{"compound": "Hf1 S2 Se1", "space_group": "P2₁/m", "method": "HSE06 with spin-orbit coupling", "ΔE_g (smallest vertical gap minus band gap, HSE06 with SOC) [eV]": 0.05, "HSE06 band gap reduction due to spin-orbit coupling [eV]": 0.04}
{"compound": "MgRhH", "space_group": "P4/mmm", "method": "DFT (r2SCAN)", "lowest principal value of ρ_e-ph at 300 K from the r2SCAN functional [uOhm cm]": 3.29, "maximum-to-minimum directional resistivity ratio from the r²SCAN functional": 2.18, "electrical resistivity due to phonon scattering at 77 K, calculated with Ziman's formula and the r2SCAN functional [uOhm cm]": 0.60, "temperature coefficient of the phonon-limited resistivity at 300 K in r2SCAN [% per K]": 0.429, "Drude momentum relaxation time at T = 300 K calculated with r²SCAN [fs]": 27.6, "Drude plasma frequency calculated with r2SCAN [eV]": 5.86}
{"compound": "Ba1 H1 N1 Sr1", "space_group": "R3m", "method": "r2SCAN+rVV10", "theoretical minimum direct band gap [eV]": 2.20}
{"compound": "MoPt2-type VPt2", "space_group": "Immm", "method": "DFT (r2SCAN)", "ρ [g/cc]": 16.95}
{"compound": "As2 Au1 Cu2 K3", "space_group": "C2/m", "method": "an independent-particle absorption spectrum (r2SCAN+rVV10, shifted to HSE06's gap)", "Δn at 589 nm": 1.085, "index of refraction at 589 nm": 3.54, "theoretical blueshift of the optical absorption onset from the electronic band gap [eV]": 0.05}
{"compound": "Mo1 Na1 O6 V1", "space_group": "P1̄", "method": "hybrid DFT (HSE06)", "theoretical minimum direct band gap [eV]": 4.40}
{"compound": "B2 Nb4 S1 Sn1", "space_group": "P6̄m2", "method": "DFT (r2SCAN)", "heat of formation [eV per atom]": -0.76}
{"compound": "Te2 W1", "space_group": "P6₃/mmc", "method": "HSE06+D3", "remark": "without LO-TO splitting", "highest optical phonon frequency at Γ [cm^-1]": 264}
{"compound": "Li2CdSiO4", "space_group": "I-42m", "method": "DFT (r2SCAN)", "V/N [A^3/atom]": 10.7, "lab value": "Li2CdSiO4 (Pnma): volume 11.11 Å³/atom (diffraction)"}
{"compound": "Al1 Na1 O8 S2", "space_group": "C2/m", "method": "DFT (r2SCAN)", "electronic part of the relative permittivity (ε_el)": 2.40, "minimum optical vibrational frequency [cm^-1]": 80, "frequency of the highest optical mode at the Γ point (LO–TO splitting included) [cm^-1]": 1335, "reciprocal effective permittivity for polarons (1/ε∞ − 1/ε0)": 0.270}
{"compound": "Pb4 Pd1 Se4", "space_group": "P4̄3m", "method": "r2SCAN+rVV10", "ρ [g/cc]": 8.42, "signed distance to the hull of all other phases (positive above) [meV/atom]": 104, "crystal binding energy relative to isolated atoms [eV per atom]": 3.59, "electronic DOS g(E_F) [per eV per atom]": 0.06}
{"compound": "Cl3 I1", "space_group": "P1̄", "method": "r2SCAN+rVV10", "ρ [g/cc]": 3.28, "signed distance to the hull of all other phases (positive above) [meV/atom]": -80, "crystal binding energy relative to isolated atoms [eV per atom]": 1.70, "lab value": "density 3.1107 g/cm³ (288 K)"}
{"compound": "Cl6 Kr2 Na1 Pa1", "space_group": "P3̄m1", "method": "r2SCAN+rVV10", "theoretical band-gap energy [eV]": 2.94}
{"compound": "Ag2 Cs1 P1 S4", "space_group": "C2/c", "method": "r2SCAN+rVV10", "largest Brillouin scattering figure of merit n⁷p²/ρv [10⁻⁹ m² s/kg]": 1977.8, "pressure derivative of the average refractive index (dn/dP) [10⁻³ per GPa]": 76.94, "maximum stress-optic constant C [per TPa]": 83.58, "largest longitudinal-mode acousto-optic figure of merit [10⁻¹⁵ s³/kg]": 528.4}
{"compound": "In2 Mg1 Se4", "space_group": "P2₁/m", "system": "gap: HSE06, wavelength: 1550, thickness: 500", "method": "an independent-particle absorption spectrum (r2SCAN, shifted to HSE06's gap)", "theoretical blueshift of the optical absorption onset from the electronic band gap [eV]": 0.12, "index of refraction at 1550 nm": 2.54, "Δn at 1550 nm": 0.021}
{"compound": "Cs2 Hf1 O3", "space_group": "Cmcm", "method": "r2SCAN+rVV10", "lowest optical phonon frequency at Γ [cm^-1]": 49, "frequency of the highest optical mode at the Γ point (LO–TO splitting included) [cm^-1]": 727}